DFT results

Zn2Al2O5 [P2_1]
functional: r²SCAN
volume: 12.3 Å³/atom

KIO3 [R-3]
functional: r²SCAN
volume: 19.1 Å³/atom
lab value: KIO3 (P1): volume = 17.76 Å³/atom (diffraction)

BaAlGeH [P3m1]
functional: r²SCAN
volume: 21.5 Å³/atom
lab value: volume = 21.32 Å³/atom (300 K, diffraction)

RuOsGe2Si [Pbcn]
functional: r²SCAN+rVV10
volume: 14.7 Å³/atom

K3V(O2)4 [I-42m]
functional: r²SCAN
volume: 14.2 Å³/atom

CaAlTeBr3 [P3m1]
functional: r²SCAN+D3
volume: 32.3 Å³/atom

Li5Cu2Si2 [P-3m1]
functional: r²SCAN
volume: 13.4 Å³/atom

Tl2Hg3S4 [C2/c]
functional: r²SCAN+rVV10
volume: 25.4 Å³/atom
lab value: volume = 25.07 Å³/atom (293 K, diffraction)

RhSeCl [P6_3mc]
functional: r²SCAN
volume: 22.1 Å³/atom

KBiTi2O6 [I4mm]
functional: r²SCAN
volume: 13.0 Å³/atom

YMnH8 [Fm-3m]
functional: GGA-PBEsol
volume: 6.2 Å³/atom

PbHgSb2Te4 [R-3m]
functional: r²SCAN+rVV10
volume: 32.0 Å³/atom